Calculated properties

Formula & Space group & Case & Method & Remark & Result & measured \\
\hline
In2Al5As7 & R3m & Zn substituting for In (site 1 of 2), 1 in 6 & r2SCAN & doubtful & net spin moment of the cell 0.215 μB; largest spin moment on one atom 0.030 μB & - \\
AsMo$_{2}$P & Pmc2$_{1}$ & - & optPBE-vdW & - & density of states within about 0.4 eV of the Fermi level 0.668 states/eV per atom; energy of mixing from MoAs and MoP in the Pnma structure 22.34 meV/atom & - \\
AsBa$_{2}$BiH$_{2}$Mg$_{2}$ & P2$_{1}$/m & - & PET-OMAD-S (machine-learned potential) & - & elastic Debye temperature 213.8 K & - \\
SSe$_{2}$Zn$_{3}$ & P3m1 & Te atom occupying a S lattice site (Te$_{S}$) (site 2 of 2), 1 out of 8 & r2SCAN & - & lattice constant a 3.958 Å; lattice constant c 19.50 Å; mean distance from the doped site to its 4 nearest neighbours 2.577 Å; change in volume per atom 1.648 % & - \\
Ag$_{3}$AuZn$_{8}$Zr$_{4}$ & Imm2 & - & HSE06 & - & calculated band gap 0.0 eV & - \\
BaGe$_{3}$Rh & I4mm & - & WC & - & density of states within about 0.2 eV of the Fermi level 0.387 states/eV per atom & - \\
AgHf & - & thin film exposing the (001) face, ≈13 Å thick, Hf → Zr substitution at the outermost Hf sites & v2-sregTM & - & work function 4.2 eV & - \\
AlGaO$_{3}$ & Cm & - & r2SCAN+D4 & - & calculated widest gap near the Fermi level 3.725 eV; calculated gap between filled and empty levels 3.725 eV & AlGaO3 (alloy, R-3c): band gap = 6.45 eV (film, XPS energy-loss onset) \\